First-principles data

Task: estimate the r2SCAN+rVV10 result for PbCdI4 [#156].
Answer: Hill-averaged shear modulus GH 7.68 GPa, VRH-averaged elastic modulus E 19.93 GPa, C11 33.71 GPa, C12 14.51 GPa and C13 8.84 GPa

Task: estimate the MACE-MPA-0 (machine-learned potential) result for TiP [Fm-3m].
Answer: Hill-averaged shear modulus GH 89.44 GPa, VRH-averaged elastic modulus E 212.5 GPa, C11 308.2 GPa, C12 16.22 GPa, C44 63.72 GPa and Poisson's ratio from the Hill-averaged bulk and shear moduli 0.188

Q: What does PET-OMat-S (machine-learned potential) give for CuAu-I ordered In0.5Ga0.5As?
A: The Hill-averaged shear modulus GH is 29.17 GPa, the VRH-averaged elastic modulus E is 73.66 GPa, the C11 is 96.50 GPa, the C12 is 20.09 GPa, the C13 is 38.08 GPa and the C33 is 79.77 GPa.

Task: estimate the rigid-ion Morse (force field) result for BaCaTiO4 [#107].
Answer: Hill-averaged shear modulus GH 44.39 GPa, VRH-averaged elastic modulus E 116.9 GPa, C11 172.0 GPa, C12 77.42 GPa, C13 71.82 GPa and C33 173.9 GPa

Task: estimate the PET-OMat-S (machine-learned potential) result for GdYN2 [#187].
Answer: Hill-averaged shear modulus GH 43.53 GPa, VRH-averaged elastic modulus E 116.9 GPa, C11 161.8 GPa, C12 129.5 GPa, C13 71.70 GPa and C33 245.2 GPa

Q: What does PBE+U give for cubic perovskite PbSnO3?
A: The Hill-averaged shear modulus GH is 80.10 GPa, the VRH-averaged elastic modulus E is 203.2 GPa, the C11 is 260.5 GPa, the C12 is 88.92 GPa and the C44 is 76.53 GPa.

Task: estimate the vdW-DF2 result for cubic CsPbCl3 [#221].
Answer: Hill-averaged shear modulus GH 10.51 GPa, VRH-averaged elastic modulus E 27.77 GPa, C11 57.54 GPa, C12 10.02 GPa and C44 5.65 GPa
When CsPbCl3 (Pm-3m) is measured, the shear modulus is 5.67 GPa (cubic perovskite, single crystal, 323 K, isotropic Hill average from single-crystal elastic constants, ultrasonic pulse) and the C44 is 5.04 GPa (by ultrasound).

Q: What does PBEsol give for CsKSe [#216]?
A: The Hill-averaged shear modulus GH is 5.23 GPa, the VRH-averaged elastic modulus E is 14.07 GPa, the C11 is 25.83 GPa, the C12 is 9.88 GPa and the C44 is 3.92 GPa.

Task: estimate the PBEsol result for beta-Sn3N4.
Answer: Hill-averaged shear modulus GH 31.49 GPa, VRH-averaged elastic modulus E 86.56 GPa, C11 143.2 GPa, C12 108.8 GPa, C13 71.53 GPa and C33 257.1 GPa
Experiment gives Sn3N4 (γ, spinel, Fd-3m) a shear modulus of 64 GPa (nanoindentation).

Q: What does MACE-MPA-0 (machine-learned potential) give for Au3Ag3Sn2 [Amm2]?
A: The Hill-averaged shear modulus GH is 12.14 GPa and the VRH-averaged elastic modulus E is 34.56 GPa.

Task: estimate the PET-OMat-S (machine-learned potential) result for Au3NiSn4 [#10].
Answer: Hill-averaged shear modulus GH 21.49 GPa and VRH-averaged elastic modulus E 59.07 GPa

Task: estimate the PBE result for half-Heusler LuNiBi (remark: doubtful).
Answer: Hill-averaged shear modulus GH 46.14 GPa, VRH-averaged elastic modulus E 116.7 GPa, C11 157.4 GPa, C12 45.38 GPa, C44 40.52 GPa and Poisson's ratio from the Hill-averaged bulk and shear moduli 0.265